{"compound": "Mg₂AgF₅", "space_group": "#63", "system": "+1% biaxial strain in the (001) plane", "method": "HSE06 hybrid DFT", "atomic volume [Å³/atom]": 13}
{"compound": "C4H5BrN2O", "space_group": "P-1", "system": "-3% biaxial strain in the (001) plane", "method": "PET-MAD-S 1.6+D3(BJ) (machine-learned potential)", "atomic volume [Å³/atom]": 11, "experimental value": "unstrained C4H5BrN2O (P-1): volume = 11.53 Å³/atom (293 K, diffraction)"}
{"compound": "Sr₄PbS₅", "space_group": "#87", "method": "HSE06 hybrid DFT", "atomic volume [Å³/atom]": 27}
{"compound": "La2TiScSe6", "space_group": "Fm-3m", "system": "at 1 GPa", "method": "DFT (PBEsol)", "atomic volume [Å³/atom]": 24}
{"compound": "Hf2VS6", "space_group": "R-3", "system": "at 2 GPa", "method": "rev-vdW-DF2", "atomic volume [Å³/atom]": 19}
{"compound": "C₂H₆Cl₂SO", "space_group": "#4", "system": "at 6 GPa", "method": "PET-MAD-S 1.6+D3(BJ) (machine-learned potential)", "atomic volume [Å³/atom]": 10}
{"compound": "AuAsS", "space_group": "#29", "method": "r2SCAN+D3(BJ)", "atomic volume [Å³/atom]": 22}
{"compound": "Nb3Ir", "space_group": "Pm-3n", "system": "+0.5% uniaxial strain along [111]", "method": "PET-OMAD-S (machine-learned potential)", "atomic volume [Å³/atom]": 17, "experimental value": "unstrained Nb3Ir (Pm-3n): volume = 16.89 Å³/atom (diffraction)"}
{"compound": "CuSiAsS", "space_group": "#160", "method": "MACE-MPA-0+D3(BJ) (machine-learned potential)", "atomic volume [Å³/atom]": 19}
{"compound": "Co₅Ni₃", "space_group": "#119", "method": "MACE-MPA-0 (machine-learned potential)", "atomic volume [Å³/atom]": 11}
{"compound": "Tl₄MnSnF₁₂", "space_group": "#166", "system": "at 2 GPa", "method": "SevenNet-0 (machine-learned potential)", "atomic volume [Å³/atom]": 17}
{"compound": "SrPdCu₄", "space_group": "#187", "system": "+0.75% biaxial strain in the (0001) plane", "method": "PET-MAD-S 1.6 (machine-learned potential)", "atomic volume [Å³/atom]": 16}
{"compound": "AgFeSnSe₄", "space_group": "#74", "system": "+2% biaxial strain in the (001) plane", "method": "DFT (PBEsol)", "atomic volume [Å³/atom]": 22}
{"compound": "IrGa", "space_group": "#14", "method": "HSE12s", "atomic volume [Å³/atom]": 14, "experimental value": "IrGa (Pm-3m): volume = 13.55 Å³/atom (diffraction)"}
{"compound": "Zn₂SnTe₄", "space_group": "#121", "method": "PBE0", "atomic volume [Å³/atom]": 33}
{"compound": "CB₄Cl₆O", "space_group": "#160", "method": "r2SCAN+D3(BJ)", "atomic volume [Å³/atom]": 21, "experimental value": "volume = 22.69 Å³/atom (292 K, diffraction)"}